Simulation summary

We ran DFT-PBE on L12 Ni₃Ge (remark: without LO-TO splitting) and found that its ω_max(Γ) is 279 cm-1.
We ran DFT (LDA) on orthorhombic GaAlPSb [Pmm2] (remark: without LO-TO splitting) and found that its ω_max(Γ) is 405 cm-1.
We ran PET-OMat-S (machine-learned potential) on rhombohedral GaNiO₃ [R3̄] (remark: not the ground state; without LO-TO splitting) and found that its ω_max(Γ) is 600 cm-1.
We ran DFT-r2SCAN on alpha-GeTe [R3m] (remark: without LO-TO splitting) and found that its ω_max(Γ) is 158 cm-1. As measured, it has a highest zone-centre phonon of 127 cm⁻¹ (rhombohedral ferroelectric, Raman scattering).
We ran DFT-PBEsol on Au3In [Fm-3m] (remark: without LO-TO splitting) and found that its ω_max(Γ) is 125 cm-1.
We ran PET-OMat-S (machine-learned potential) on trigonal SbAlNP [P3m1] (at the lattice parameters of GaAlNP) (remark: without LO-TO splitting) and found that its ω_max(Γ) is 658 cm-1.
We ran DFT-PBEsol on a freestanding sheet of CuSnO₂ (in-plane εxx = εyy = +1.5%) (remark: without LO-TO splitting) and found that its ω_max(Γ) is 530 cm-1.
When Nb7Mo [Pm-3] is calculated with GFN1-xTB (tight binding) (remark: without LO-TO splitting), the ω_max(Γ) is 288 cm-1.